Pt3Zn3SnSb in #25, +0.75% equibiaxial strain in (100); PBE; lattice constant a: 4.826 Å; lattice constant b: 6.191 Å; lattice constant c: 4.689 Å; density: 12.11 g/cm³; mean distance to the nearest neighbour: 2.687 Å; shortest distance from Sb to its first shell of neighbours: 2.709 Å
YSc6InN8 in C2/m, -1.5% biaxial strain in the (001) plane; PBEsol; lattice constant a: 10.03 Å; lattice constant b: 4.494 Å; lattice constant c: 9.112 Å; density: 5.266 g/cm³; mean distance to the nearest neighbour: 2.216 Å; shortest distance from Y to its first shell of neighbours: 2.247 Å
Mn7ZnO12 in #148; PBE+U; lattice constant a: 10.63 Å; lattice constant c: 6.380 Å
K2TeCl6 in #225, under 1 GPa; PBEsol; lattice constant a: 9.866 Å; density: 2.894 g/cm³; mean distance to the nearest neighbour: 2.733 Å; mean distance from the K site to its 12 nearest neighbours: 3.489 Å [observed: K2TeCl6 (K2PtCl6 type (J1_1), Fm-3m) at ambient pressure: a = 10.16 Å; K2TeCl6 (phase not stated) at ambient pressure: density 2.645 g/cm³]
TiVW2N2 in #20, -1% equibiaxial strain in (001); r²SCAN; lattice constant a: 5.905 Å; lattice constant b: 7.695 Å; lattice constant c: 6.006 Å; density: 12.04 g/cm³; mean distance to the nearest neighbour: 2.063 Å; shortest distance from W to its first shell of neighbours: 2.077 Å
SnMoS2Se2 in #187; rev-vdW-DF2; lattice constant a: 3.460 Å; lattice constant c: 12.35 Å; density: 5.661 g/cm³; mean distance to the nearest neighbour: 2.580 Å; shortest distance from Sn to its first shell of neighbours: 2.585 Å; longest distance from Sn to its first shell of neighbours: 2.585 Å
Ba2NiMoSe6 in #225; PBEsol; lattice constant a: 9.851 Å; density: 6.274 g/cm³; mean distance to the nearest neighbour: 2.636 Å; shortest distance from Mo to its first shell of neighbours: 2.515 Å; longest distance from Mo to its first shell of neighbours: 2.515 Å
cubic SrRuO3 in #221; PBEsol; lattice constant a: 3.911 Å; density: 6.572 g/cm³; mean distance to the nearest neighbour: 2.117 Å [observed: SrRuO3 (orthorhombic perovskite, Pnma): density 6518 kg/m³]
In3Ga2P4As in R3m, at 4 GPa; PBEsol; lattice constant a: 3.993 Å; lattice constant c: 49.07 Å; density: 5.019 g/cm³; mean distance to the nearest neighbour: 2.399 Å; shortest distance from As to its first shell of neighbours: 2.432 Å; longest distance from As to its first shell of neighbours: 2.582 Å
WTi3Si4 in #25, -0.5% equibiaxial strain in (010); PBEsol; lattice constant a: 2.957 Å; lattice constant b: 8.151 Å; lattice constant c: 4.790 Å; density: 6.325 g/cm³; mean distance to the nearest neighbour: 2.611 Å; shortest distance from Si to its first shell of neighbours: 2.596 Å
Sr2H2ClBr in #99, under 12 GPa; PBEsol; lattice constant a: 3.910 Å; lattice constant c: 6.437 Å; density: 4.939 g/cm³; mean distance to the nearest neighbour: 2.521 Å; shortest distance from H to its first shell of neighbours: 2.319 Å; longest distance from H to its first shell of neighbours: 2.322 Å
ordered Mg0.5Zn0.5O in #156, [1-100] axis strained uniaxially by -1.5%; PBE; lattice constant a: 3.268 Å; lattice constant c: 5.231 Å; density: 4.133 g/cm³; mean distance to the nearest neighbour: 1.991 Å; shortest distance from Zn to its first shell of neighbours: 2.005 Å; longest distance from Zn to its first shell of neighbours: 2.007 Å
Ni2Al5 in #139, [110] axis strained uniaxially by +1.2%; PBEsol; lattice constant a: 2.828 Å; lattice constant c: 24.10 Å; density: 4.348 g/cm³; mean distance to the nearest neighbour: 2.565 Å; shortest distance from Al to its first shell of neighbours: 2.448 Å; longest distance from Al to its first shell of neighbours: 2.906 Å
orthorhombic NiGe in Pnma, +2.4% uniaxial strain along [100]; PBEsol; lattice constant a: 5.448 Å; lattice constant b: 3.394 Å; lattice constant c: 5.706 Å; density: 8.266 g/cm³; mean distance to the nearest neighbour: 2.332 Å; shortest distance from Ge to its first shell of neighbours: 2.332 Å [observed: NiGe (Pnma): a = 5.4, b = 3.45, c = 5.85 Å (powder, X-ray diffraction, on the paper's own axes)]
Ba2H3NO6 in P-62m; PBEsol; lattice constant a: 6.891 Å; lattice constant c: 3.758 Å; density: 4.165 g/cm³; mean distance to the nearest neighbour: 1.371 Å; shortest distance from Ba to its first shell of neighbours: 2.759 Å; longest distance from Ba to its first shell of neighbours: 3.043 Å [observed: a = 6.907, c = 3.803 Å (single crystal, single-crystal X-ray diffraction)]
TaAsCl in #160, under 1 GPa; PBE+D3(BJ); lattice constant a: 3.071 Å; lattice constant c: 41.68 Å; density: 8.528 g/cm³; mean distance to the nearest neighbour: 2.613 Å; shortest distance from Cl to its first shell of neighbours: 2.524 Å; longest distance from Cl to its first shell of neighbours: 2.525 Å
CsRbMn2F10 in #26; PBE+U; lattice constant a: 5.462 Å; lattice constant b: 7.922 Å; lattice constant c: 11.42 Å
Ge4P2BrCl, sheet, +3% uniaxial strain in its plane, at right angles to a shortest lattice vector; PBEsol; lattice constant a: 3.687 Å; lattice constant b: 4.561 Å; mean distance to the nearest neighbour: 2.462 Å; height between the outermost atoms: 8.279 Å; shortest distance from P to its first shell of neighbours: 2.399 Å; longest distance from P to its first shell of neighbours: 2.467 Å
WS2, sheet, +1.5% uniaxial strain in its plane, at right angles to a shortest lattice vector; PBE; lattice constant a: 3.192 Å; lattice constant b: 5.809 Å; mean distance to the nearest neighbour: 2.427 Å; height between the outermost atoms: 3.482 Å; shortest distance from W to its first shell of neighbours: 2.402 Å; longest distance from W to its first shell of neighbours: 2.794 Å
Mn2Au5O6 in #162; PBE+U; lattice constant a: 5.729 Å; lattice constant c: 6.191 Å
ordered Sn0.5Ge0.5O2 in #14, -0.5% equibiaxial strain in (001); PBEsol; lattice constant a: 5.447 Å; lattice constant b: 4.613 Å; lattice constant c: 5.500 Å; density: 6.612 g/cm³; mean distance to the nearest neighbour: 1.917 Å; shortest distance from Ge to its first shell of neighbours: 1.865 Å
In5AlP6 in #6; PBE; lattice constant a: 7.202 Å; lattice constant b: 4.157 Å; lattice constant c: 10.19 Å; density: 4.286 g/cm³; mean distance to the nearest neighbour: 2.509 Å; β of the conventional cell: 90.03 °
In2GaAlAs4 in #156; PBE; lattice constant a: 4.202 Å; lattice constant c: 13.88 Å; density: 4.898 g/cm³; mean distance to the nearest neighbour: 2.550 Å
TaNbW2S8 in Pmm2, +1.5% biaxial strain in the (010) plane; PBE+D3(BJ); lattice constant a: 3.280 Å; lattice constant b: 11.93 Å; lattice constant c: 5.692 Å; density: 6.698 g/cm³; mean distance to the nearest neighbour: 2.429 Å; shortest distance from Nb to its first shell of neighbours: 2.454 Å
VTaSi2 in #47; LDA; lattice constant a: 3.353 Å; lattice constant b: 3.767 Å; lattice constant c: 4.387 Å; density: 8.632 g/cm³; mean distance to the nearest neighbour: 2.522 Å
PdS2 in Pbca, -3% uniaxial strain along [001]; PBE+D3(BJ); lattice constant a: 5.552 Å; lattice constant b: 5.608 Å; lattice constant c: 6.867 Å; density: 5.298 g/cm³; longest distance from S to its first shell of neighbours: 2.354 Å [observed: PdS2 (Pbca): a = 5.46, b = 5.541, c = 7.531 Å (powder, on the paper's own axes); unstrained PdS2 (Pbca): density 4.75 g/cm³]
ordered GeS0.5Se0.5 in #31; rev-vdW-DF2; lattice constant a: 3.782 Å; lattice constant b: 10.79 Å; lattice constant c: 4.374 Å; density: 4.770 g/cm³; mean distance to the nearest neighbour: 2.513 Å
CdSn3Zn2O6 in #99; r2SCAN+rVV10; lattice constant a: 3.914 Å; lattice constant c: 13.04 Å; density: 5.779 g/cm³; mean distance to the nearest neighbour: 2.117 Å
CdZnTi2O6 in #146, +1% equibiaxial strain in (0001); PBEsol; lattice constant a: 5.212 Å; lattice constant c: 14.09 Å; density: 5.553 g/cm³; mean distance to the nearest neighbour: 1.935 Å; shortest distance from Zn to its first shell of neighbours: 2.043 Å; longest distance from Zn to its first shell of neighbours: 2.251 Å
ordered Cs0.75Rb0.25Cl in #65, +2% equibiaxial strain in (001); PBE; lattice constant a: 8.486 Å; lattice constant b: 16.96 Å; lattice constant c: 4.134 Å; density: 3.494 g/cm³; mean distance to the nearest neighbour: 3.605 Å; shortest distance from Rb to its first shell of neighbours: 3.587 Å
ordered MoS0.5Se1.5 in #156, -0.75% equibiaxial strain in (0001); PBE+D3(BJ); lattice constant a: 3.221 Å; lattice constant c: 12.60 Å; density: 6.763 g/cm³; mean distance to the nearest neighbour: 2.481 Å; shortest distance from Mo to its first shell of neighbours: 2.406 Å; longest distance from Mo to its first shell of neighbours: 2.526 Å
t-HfO2, -2% equibiaxial strain in (110); PBEsol; lattice constant a: 3.531 Å; lattice constant c: 5.028 Å; density: 11.15 g/cm³; mean distance to the nearest neighbour: 2.058 Å; shortest distance from Hf to its first shell of neighbours: 2.058 Å; longest distance from Hf to its first shell of neighbours: 2.058 Å [observed: unstrained HfO2 (phase not stated): density 10.2 g/cm³]